crystal & space group & system & measured & theory & remark & result \\
\hline
ScNi4Al & Cmmm & - & - & r2SCAN & without LO-TO splitting & highest optical phonon frequency at Γ 452 cm⁻¹ \\
VTiC & No. 11 & - & - & GAM & - & ΔH$_{f}$ -0.2 eV per atom \\
B3 BeS & - & under biaxial strain of -1.5% in the (001) plane & - & PET-OMat-S (machine-learned potential) & - & average volume per atom 14 A^3/atom \\
Zn$_{6}$NbHf & No. 123 & - & - & PET-OMat-S (machine-learned potential) & - & C$_{44}$ 71.07 GPa; Poisson's ratio from the Hill-averaged bulk and shear moduli 0.299; polycrystalline longitudinal sound velocity 4.395 km s⁻¹; transverse elastic wave velocity in the polycrystal 2.353 km s⁻¹; θ$_{D}$ from the mean sound velocity 311.0 K \\
SrMgAsBr & P4/nmm & - & - & MACE-MPA-0 (machine-learned potential) & - & lowest optical-branch frequency at the BZ center (negative for an imaginary mode) 10.47 cm⁻¹ \\
Zn$_{2}$PdLaCa & No. 44 & under biaxial strain of -1.2% in the (100) plane & - & r2SCAN+SOC & - & average volume per atom 22 A^3/atom \\
LaNiGa & P-6m2 & - & - & AM05 & - & average DOS within approximately ±0.2 eV of the Fermi level 0.817 states/eV per atom; average band velocity magnitude at E$_{F}$ 4.053 10⁵ m/s \\
K2Li2SnTe4 & C222 & - & - & HSE06 & - & theoretical band gap 1.6 eV \\
TlPtTiLi & No. 216 & - & - & PET-OMat-S (machine-learned potential) & - & ΔH$_{f}$ -0.4 eV per atom \\
Sc2ZrPdCu2Al3 & Amm2 & - & - & HSE06 & doubtful: it relaxed to a cell whose proportions differ from the given one's by over 8% & theoretical band gap 0.0 eV \\
Zn$_{2}$Pd & No. 164 & - & - & LDA & - & ΔH$_{f}$ -0.3 eV per atom \\
Al$_{2}$RbCsS$_{4}$ & No. 5 & - & - & PBEsol & - & static dielectric constant κ 9 \\
AgSn5 & Cmmm & - & - & PET-OMat-S (machine-learned potential) & - & arithmetic mean of the Voigt and Reuss shear moduli 8.83 GPa; E$_{VRH}$ 25.02 GPa; Poisson's ratio from the Hill-averaged bulk and shear moduli 0.417; polycrystalline longitudinal sound velocity 2.897 km s⁻¹; transverse elastic wave velocity in the polycrystal 1.090 km s⁻¹; θ$_{D}$ from the mean sound velocity 124.1 K \\
LiNaCsSb & No. 160 & - & - & PBEsol on HSE06 bands + spin-orbit coupling & - & electron mobility averaged over all directions at 300 K 244.3 cm² V⁻¹ s⁻¹; electron mobility (⊥ c, 300 K) 250.3 cm² V⁻¹ s⁻¹; electron mobility (∥ c, 300 K) 232.3 cm² V⁻¹ s⁻¹; 300 K hole mobility μ$_{p}$, avg. over crystal directions 30.61 cm² V⁻¹ s⁻¹; μ$_{h}$ in the basal plane at 300 K 44.44 cm² V⁻¹ s⁻¹; c-axis μ$_{p}$ at 300 K 2.937 cm² V⁻¹ s⁻¹ \\
Cu$_{3}$Ru & No. 187 & - & - & r2SCAN & doubtful & average band velocity magnitude at E$_{F}$ 4.676 10⁵ m/s \\
Pd5Cu & P-62m & - & - & PBEsol & - & polarization-averaged intraband plasma energy 4.194 eV; intraband plasma energy for polarisation parallel to the basal plane 4.324 eV; ħω_p,c 3.921 eV; direction-averaged resistivity scaling figure of merit (ρ$_{0λ}$) 7.286 10⁻¹⁶ Ω m²; basal-plane resistivity scaling figure of merit (ρ$_{0λ}$) 7.266 10⁻¹⁶ Ω m²; ρ$_{0}$ × λ (∥ c) 7.326 10⁻¹⁶ Ω m² \\
SnBi$_{2}$Se$_{5}$ & No. 1 & - & - & B3PW91 & - & theoretical band gap 1.9 eV \\
AlN & F-43m & -1.5% biaxial strain in the (001) plane & unstrained AlN (P63mc): volume 10.43 Å³/atom (diffraction) & MEAM (force field) & - & average volume per atom 10 A^3/atom \\
KGeP & No. 186 & - & - & HSEsol & - & theoretical band gap 1.3 eV \\
Nb$_{3}$Sc$_{4}$Se & No. 65 & - & - & PBEsol & - & average DOS within approximately ±0.2 eV of the Fermi level 0.958 states/eV per atom \\
Zn$_{4}$Cd$_{3}$Se$_{7}$ & No. 160 & (0001)-plane biaxial strain: +2%, cell clamped out of plane & - & PBEsol & - & strain-induced change in total energy 7.674 meV per atom; average in-plane stress (σ$_{xx}$ + σ$_{yy}$)/2 (tensile > 0) 2.383 GPa \\
In$_{2}$SeI$_{4}$ & No. 139 & - & - & PBEsol & - & ΔH$_{f}$ -0.4 eV per atom \\
AlIn$_{2}$Zr & No. 139 & - & - & PET-OMat-S (machine-learned potential) & - & arithmetic mean of the Voigt and Reuss shear moduli 58.44 GPa; E$_{VRH}$ 142.2 GPa; C$_{11}$ 149.7 GPa; C$_{12}$ 71.21 GPa; C$_{13}$ 37.06 GPa; C$_{33}$ 163.1 GPa \\
Bi$_{3}$S$_{3}$Se$_{2}$ & No. 139 & - & - & r2SCAN+D3(BJ) & - & ΔH$_{f}$ -0.1 eV per atom \\
BeSe$_{2}$ & No. 12 & - & - & PBEsol+D3(BJ) & - & theoretical band gap 0.0 eV \\
Ba2InSbO6 & Fm-3m & - & - & r2SCAN & - & lowest optical-branch frequency at the BZ center (negative for an imaginary mode) 59.56 cm⁻¹ \\
beta-Y$_{2}$Si$_{2}$O$_{7}$ & No. 12 & under biaxial strain of -2% in the (001) plane & - & optB88-vdW & - & theoretical direct band gap 5.048 eV \\
CaSr$_{2}$BaSe$_{4}$ & No. 65 & under biaxial strain of +0.75% in the (010) plane & - & PET-OMAD-S (machine-learned potential) & - & strain-induced change in total energy 1.093 meV per atom; average in-plane stress (σ$_{xx}$ + σ$_{yy}$)/2 (tensile > 0) 0.773 GPa \\
ZnAsSe$_{2}$S & No. 2 & - & - & DD-RSH-CAM & - & theoretical band gap 2.1 eV \\
Al$_{3}$In$_{2}$P$_{2}$Sb$_{3}$ & No. 160 & at 1 GPa & - & PBEsol & - & lowest optical-branch frequency at the BZ center (negative for an imaginary mode) 27.78 cm⁻¹ \\
Ag$_{3}$SiF$_{7}$ & No. 8 & under biaxial strain of +1.5% in the (100) plane & - & HSE06 & - & theoretical direct band gap 3.249 eV \\
NaLiSc2Te4 & I-4 & - & - & mBEEF & - & average volume per atom 37 A^3/atom \\